Calculated properties

Sn3Ge [P-4m2], -0.8% biaxial strain in the (001) plane by DFT (PBE) => a-axis lattice constant 4.514 Å, c-axis lattice parameter 6.496 Å, crystallographic density Dx 5.379 g cm⁻³, avg. NN distance rNN 2.751 Å, shortest bond length from Sn to its first coordination sphere 2.721 Å, distance from Sn to its farthest first-shell neighbor 2.842 Å
SrIn2P2 [P63/mmc] by DFT (PBEsol) => a-axis lattice constant 4.092 Å, c-axis lattice parameter 17.74 Å, crystallographic density Dx 4.895 g cm⁻³, avg. NN distance rNN 2.704 Å [experimental value: a = 4.095, c = 17.812 Å (hexagonal layered, single crystal, quoted from earlier crystal growth work)]